According to HISS+SOC, BaSrSb2O4Cl2 (Amm2) has a lowest optical phonon frequency at Γ (imaginary shown as negative) of 89.47 cm^-1.
According to r²SCAN, K2CdF6 (Fm-3m) (on the lattice of Rb2CdF6) has a lowest optical phonon frequency at Γ (imaginary shown as negative) of -40.27 cm^-1.
According to PET-OMAD-S (machine-learned potential), Au$_{3}$Zn (#139) has a lowest optical phonon frequency at Γ (imaginary shown as negative) of 60.05 cm^-1.
According to r²SCAN, Al$_{2}$AsSb (#25) has a lowest optical phonon frequency at Γ (imaginary shown as negative) of 56.10 cm^-1, a directionally averaged lattice thermal conductivity κ$_{L}$ at 300 K of 34.32 W/(m K) and an isotropic average of the lattice thermal conductivity tensor at 300 K in the absence of isotopic disorder of 35.00 W/(m K).
At the rVV10 level, SrCdAsI (R-3m) shows a lowest optical phonon frequency at Γ (imaginary shown as negative) of 26.40 cm^-1.
According to r²SCAN, SiGe$_{9}$ (#119) (under uniaxial strain of -1.6% in the [110] direction) has a lowest optical phonon frequency at Γ (imaginary shown as negative) of 66.22 cm^-1.
At the PET-OMat-S (machine-learned potential) level, TiNH (#216) shows a lowest optical phonon frequency at Γ (imaginary shown as negative) of 331.0 cm^-1.
According to PET-OMAD-S (machine-learned potential), In$_{2}$AlGaS$_{4}$ (#1) has a lowest optical phonon frequency at Γ (imaginary shown as negative) of 43.93 cm^-1.
At the PBEsol level, Mg$_{4}$Au$_{4}$GaSn$_{3}$ (#215) shows a lowest optical phonon frequency at Γ (imaginary shown as negative) of 62.45 cm^-1.
According to r²SCAN, TaMo$_{8}$ (#139) has a lowest optical phonon frequency at Γ (imaginary shown as negative) of 126.8 cm^-1.
According to HSE06, HfRuVSi$_{2}$ (#119) (remark: doubtful) has a lowest optical phonon frequency at Γ (imaginary shown as negative) of 116.7 cm^-1.
At the PBEsol level, Hg$_{2}$Zn$_{3}$S$_{3}$Se$_{2}$ (#160) shows a lowest optical phonon frequency at Γ (imaginary shown as negative) of 18.81 cm^-1.
According to PBEsol, CuZn$_{2}$Al (#119) has a lowest optical phonon frequency at Γ (imaginary shown as negative) of 134.1 cm^-1, a basal-plane ρ$_{e}$-ph at 300 K of 5.719 μΩ-cm, a 300 K lattice-scattering resistivity along c of 6.373 μΩ-cm, a λ$_{ep}$ of 0.414 and an electron mean free path at 300 K of 12.64 nm.
According to PET-MAD-S 1.6 (machine-learned potential), SbGa$_{3}$N$_{2}$As$_{2}$ (#156) (remark: doubtful: this method may have relaxed the cell to another structure than the given one) has a lowest optical phonon frequency at Γ (imaginary shown as negative) of 30.41 cm^-1.
At the r²SCAN level, Ca2VN3 (C2/c) shows a lowest optical phonon frequency at Γ (imaginary shown as negative) of -273.4 cm^-1.
According to r²SCAN, kotulskite (PdTe) (#194) (under uniaxial strain of -0.75% in the [0001] direction) has a lowest optical phonon frequency at Γ (imaginary shown as negative) of 70.71 cm^-1.
According to PET-OMat-S (machine-learned potential), InGa$_{4}$N$_{5}$ (#44) has a lowest optical phonon frequency at Γ (imaginary shown as negative) of 101.6 cm^-1, a directionally averaged lattice thermal conductivity κ$_{L}$ at 300 K of 71.25 W/(m K) and an isotropic average of the lattice thermal conductivity tensor at 300 K in the absence of isotopic disorder of 82.09 W/(m K). In experiments on InGa4N5 (alloy, P63mc), the thermal conductivity is 4.7 W/(m K) (film, doped, 125 nm, along c, 295 K, time-domain thermoreflectance).
According to LDA, CdPbF6 (R-3) (-1.5% biaxial strain in the (0001) plane) has a lowest optical phonon frequency at Γ (imaginary shown as negative) of 42.66 cm^-1.
At the HSE12s level, BaCoSiO$_{6}$ (#149) (in the unit cell of BaIrSiO$_{6}$) (remark: doubtful: the run may have ended in a false, metastable or unconverged electronic or spin state) shows a lowest optical phonon frequency at Γ (imaginary shown as negative) of -1580 cm^-1.
According to PET-OMAD-S+D3(BJ) (machine-learned potential), CdGa2Se4 (P-42m) has a lowest optical phonon frequency at Γ (imaginary shown as negative) of 57.10 cm^-1.
At the SevenNet-0 (machine-learned potential) level, Mo$_{2}$PtCu (#25) shows a lowest optical phonon frequency at Γ (imaginary shown as negative) of 51.08 cm^-1.
According to MACE-MPA-0 (machine-learned potential), La$_{2}$YO$_{3}$ (#164) (-2.4% equibiaxial strain in (0001)) has a lowest optical phonon frequency at Γ (imaginary shown as negative) of 97.07 cm^-1.
According to rVV10, In$_{2}$N (#166) (in the unit cell of Sc$_{2}$N) has a lowest optical phonon frequency at Γ (imaginary shown as negative) of 34.34 cm^-1.
According to r²SCAN, NiPtF6 (R-3) (-1.5% biaxial strain in the (10-10) plane) has a lowest optical phonon frequency at Γ (imaginary shown as negative) of 167.0 cm^-1.